Simulation summary

[PBE+U] RuTaO4 [Cmmm]: mean density of states in a window of roughly ±0.2 eV centred on EF = 0.554 states/eV per atom, spin polarisation near the Fermi level = -49.11 %, largest local magnetic moment (spin contribution) = 0.732 μ_B
[DFT-PBEsol] Ga2B3As5 [R3m] (remark: doubtful: the gap is so narrow that the bands may be crossed or inverted): computed minimum vertical band gap = 0.335 eV
[DFT-PBEsol] Ta3MoO6 [R3], +1% uniaxial strain along [0001], other dimensions held: mean density of states in a window of roughly ±0.2 eV centred on EF = 0.539 states/eV per atom, strain energy Es = 1.509 meV per atom, uniaxial tensile stress (negative in compression) = 4.862 GPa
[revPBE] ordered MoVS3.5Se0.5 [Pm]: mean density of states in a window of roughly ±0.4 eV centred on EF = 0.303 states/eV per atom, spin polarisation near the Fermi level = -21.71 %, largest local magnetic moment (spin contribution) = 0.658 μ_B
[PBEsol0] CaZnPt2F12 [P-1]: computed energy gap = 5.14 eV
[PET-OMat-S (machine-learned potential)] YInAl2N4 [Cm]: atomic volume = 11.5 Å³ per atom
[WC] CuTe2Cl, sheet: ionization potential = 5.00 eV
[DFT-PBE] TlNbO4 [Cmmm]: min. optical phonon freq. at Γ (imag. as negative) = -113.6 cm-1
[HSE06@PBE] ordered Ga0.25Al0.75As [Amm2], -2.4% biaxial strain in the (100) plane: computed energy gap = 1.65 eV; vs lab value: unstrained Ga0.25Al0.75As (alloy, F-43m): band gap 2.0 eV (300 K, indirect, Schottky barrier photoresponse)
[revPBE] B2 CoFe [Pm-3m]: magnetic moment = 2.25 Bohr magnetons per atom; vs lab value: saturation moment per atom 2.4 μB (nearly complete atomic order)
[PBE0@PBE] bismuthyl iodide (BiOI), 2D form, +2% uniaxial strain along a shortest lattice vector: computed minimum vertical band gap = 3.469 eV
[DFT-r2SCAN] MgCdZnO3 [Cm], +1.5% biaxial strain in the (001) plane, other dimensions held: computed energy gap = 1.22 eV
[LAK] auricupride (AuCu3): atomic volume = 13.9 Å³ per atom; vs lab value: volume 13.08 Å³/atom (diffraction)
[DFT-PBE] Ag3Cu3SnSb [Pmm2]: atomic volume = 17.4 Å³ per atom
[WC] Ba2ZrSnO6 [Fm-3m], on the lattice of Ba2TiSnO6: reciprocal of the direction-averaged inverse hole effective mass = 1.123 m0
[DFT-PBE] Ba2LaTaO6 [R-3] (remark: without LO-TO splitting): highest Γ-point phonon frequency = 749 cm-1